Computed values

| Compound | Symmetry | System | measured | Method | Calculated E_g (direct) [eV] |
|---|---|---|---|---|---|
| BaScCuTe3 | P21/m, no. 11 | - | - | HSE06 | 0.893 |
| In4GaAs4Sb | Imm2, no. 44 | (010) face, thickness t = 8.6 Å | - | PBEsol | 0.597 |
| barium stannate (BaSnO3) | C2/c, no. 15 | (010) face, thickness t = 10.4 Å | bulk BaSnO3 (cubic perovskite, Pm-3m): smallest direct gap 3.57 eV (single crystal, 300 K, STEM-EELS) | HSE06 | 3.053 |
| CdSnSb2 | - | (110) film, about 14 Å thick | - | HSEsol | 0.934 |
| CdSnAsSb | R3m, no. 160 | (11-20) face, thickness t = 8.9 Å | - | PBEsol | 0.512 |
| CsPO2H2 | Pnma, no. 62 | (100) face, thickness t = 12.7 Å | - | HSE06 | 6.055 |
| Tl3OAt | P63/mmc, no. 194 | (11-20) face, thickness t = 10.8 Å | - | r2SCAN+D4 | 1.762 |
| delta-lithium aluminate | - | - | - | LDA | 6.446 |
| Na3Ba3PBi2 | P-62m, no. 189 | (10-10) face, thickness t = 21.7 Å | - | HSE06 | 0.714 |
| Cd2Zn3Se2Te3 | Cm, no. 8 | - | - | HSE06 | 1.732 |
| Tl2PtCl6 | Fm-3m | (111) surface, 16.8 Å film | - | HSE06 | 3.081 |
| KGeTe3 | P-1, no. 2 | (001) face, thickness t = 19.6 Å | - | HSE06 | 0.414 |
| Cs2NaScH6 | - | (110) film, about 9 Å thick | - | r2SCAN | 3.129 |
| Pb2CdS3 | Cmcm | - | - | PBEsol | 0.803 |
| Rb2HOCl | P21/m | (010) surface, 8.8 Å film | - | HSE06 | 4.670 |
| TiSiC2 | R3m, no. 160 | - | - | sX-LDA | 1.599 |
| MgGa2Te4 | R-3m, no. 166 | two-dimensional crystal, layer count 2 | - | HSE06+D3 | 0.792 |
| lead titanate (PbTiO3) | C2/m, no. 12 | - | - | LDA | 2.512 |
| Cs4TlCl5 | I4, no. 79 | (110) face, thickness t = 22.7 Å | - | LDA | 3.937 |
| BeCN2 | I-4m2, no. 119 | (100) face, thickness t = 8.9 Å | - | r2SCAN+rVV10 | 4.671 |
| Ba4CaTe5 | - | (11-20) film, about 10 Å thick ({110} on the underlying cubic axes), with Sr for the outermost Ba | - | HISS | 2.702 |
| HgTeSe2 | C2/m | sheet, 5 layers | - | HSEsol | 1.118 |
| SrHF | P4/nmm | (100) surface, 14.3 Å film | - | HSE06 | 4.148 |
| Pb7S3Se4 | C2/m, no. 12 | (110) face, thickness t = 8.3 Å | - | r2SCAN+rVV10 | 1.292 |